First-principles data

r²SCAN, harmonic predicts that Ta2ZnSr3O9 (space group P-3m1, No. 164) has a min ω_opt(Γ) (r2SCAN, < 0 if imaginary) of -70 1/cm, a highest optical phonon frequency at the Gamma point calculated with r2SCAN without LO/TO splitting of 875 1/cm, a lowest cell-doubling phonon frequency (r2SCAN, negative if imaginary) of -142 1/cm, a r2SCAN most negative phonon frequency (0 if no imaginary modes) of -142 1/cm and a maximum phonon frequency (r2SCAN) of 885 1/cm. r²SCAN+rVV10 gives BaLaAuS3 (space group Cmcm) a bulk modulus B_0 of 55 GPa. DFT (r2SCAN) gives Mn5Co (space group Cmmm) a bulk modulus B_0 of 97 GPa. r²SCAN+rVV10 gives TlBF4 (space group Pnma) a V/N of 14.7 A^3/atom. Experiment gives TlBF4 (Pnma) a volume of 16.96 Å³/atom (diffraction). HSE06+D3 gives CaB2C2 (space group I4/mcm, No. 140) a calculated direct band gap of 1.67 eV, a density ρ of 2.79 g/cm³ and a decomposition energy (negative if stable) of -83 meV atom⁻¹. DFT (r2SCAN) gives Pd3Mg (space group I4/mmm, No. 139) a formation energy from the elements of -0.46 eV/atom. r²SCANh predicts that Al31Ge16SbS16 (space group P2, No. 3) has a formation energy from the elements of -0.50 eV/atom. DFT (r2SCAN) gives C49 HfSi2 (space group Cmcm) an elongation of the Wulff polyhedron of 1.02, an equilibrium crystal shape (ECS) flatness of 1.19, a proportion of the equilibrium particle surface occupied by the dominant facet type of 31 %, an area-averaged γ of the equilibrium crystal shape (ECS) of 1.574 J/m², a 5 nm particle formation energy of -0.359 eV/atom and a sphericity of the Wulff shape of 0.94. DFT (r2SCAN) predicts that Hf4NiCa23O32 (space group Cmmm, No. 65) (remark: the magnetic order is undecided) has a maximum local magnetic moment of 1.67 μB, a μ_0M_s of 0.03 T and a min(E_non-FM) − E_FM of -1 meV per magnetic atom. DFT (r2SCAN) predicts that MnZnTeO6 (space group P-31c, No. 163) has a net spin moment of 0.00 μ_B/atom. DFT (r2SCAN) gives InCuPd4 (space group C2/m, No. 12) a density ρ of 11.03 g/cm³, a decomposition energy (negative if stable) of 70 meV atom⁻¹, a crystal binding energy relative to isolated atoms of 4.09 eV/atom and a density of states at the Fermi level of 0.33 per eV per atom. hybrid DFT (HSE06) predicts that CaSn2O5 (space group Cmcm) has a V/N of 14.2 A^3/atom. DFT (r2SCAN) predicts that Al3CuHf2 (space group R-3m, No. 166) has a density ρ of 8.46 g/cm³, a decomposition energy (negative if stable) of -25 meV atom⁻¹, a crystal binding energy relative to isolated atoms of 5.07 eV/atom and a density of states at the Fermi level of 0.58 per eV per atom. SCAN gives Sr3Ag2 (space group P4/mbm) a formation energy from the elements of -0.26 eV/atom. r²SCAN+rVV10 gives KSbTe2 (space group R-3m) a density ρ of 4.93 g/cm³, a decomposition energy (negative if stable) of -12 meV atom⁻¹ and a crystal binding energy relative to isolated atoms of 2.79 eV/atom. DFT (r2SCAN) predicts that Ru4Nb3Mg (space group Im-3m, No. 229) has a formation energy from the elements of -0.33 eV/atom. r²SCAN+rVV10 gives InCu2BS4 (space group I-4, No. 82) a V/N of 17.3 A^3/atom. DFT (r2SCAN) predicts that Mn6GeSi (space group C2/m) has a maximum local magnetic moment of 3.47 μB, a μ_0M_s of 0.00 T and a magnitude of the spin polarization at the Fermi level of 0.00 %. r²SCAN+rVV10 predicts that PdGdRbO3 (space group C2/m, No. 12) has a net spin moment of 0.00 μ_B/atom. TASK predicts that tetragonal SnSrO3 (space group I4/mcm, No. 140) has a calculated direct–fundamental bandgap difference (TASK) of 0.01 eV. DFT (r2SCAN) gives Ti16C5N3 (space group Cm) a formation energy from the elements of -0.99 eV/atom. r²SCAN+U gives V2Tl2Rb2O7 (space group P-3m1, No. 164) a density ρ of 5.35 g/cm³ and a decomposition energy (negative if stable) of 103 meV atom⁻¹. r²SCAN+rVV10 predicts that MAX-phase GaMn2C has a bulk modulus B_0 of 171 GPa. r²SCAN+rVV10 predicts that a neutral Se vacancy in Sb4Se3S3 (space group P21/m) (Se-rich) has an energy of formation of 1.77 eV. DFT (r2SCAN) gives a (30-32)-oriented surface of SnTi2 (space group P-62m, No. 189) a surface energy γ of 1.42 J/m². r²SCAN+rVV10 gives HgK6Se4 (space group P6_3mc, No. 186) a formation energy from the elements of -1.19 eV/atom. r²SCAN+rVV10 gives PbDy2Te (space group I4_1/amd, No. 141) a density ρ of 9.22 g/cm³, a decomposition energy (negative if stable) of -26 meV atom⁻¹ and a density of states at the Fermi level of 0.14 per eV per atom. r²SCAN+rVV10 gives Ni2SrAs2 (space group I4/mmm, No. 139) a shear modulus G of 32 GPa and an E-modulus of 82 GPa. DFT (r2SCAN) gives Mn2CoO4 (space group I4_1/amd, No. 141) a formation energy from the elements of -1.85 eV/atom. DFT (r2SCAN) predicts that CuIr2Tb2 (space group Immm, No. 71) has a formation energy from the elements of -0.75 eV/atom. hybrid DFT (HSE06) gives PbHfO4 (space group I41/a) a calculated electronic band gap of 2.90 eV. r²SCAN+U gives MnNiMgO4 (space group P4_122, No. 91) a formation energy from the elements of -2.07 eV/atom.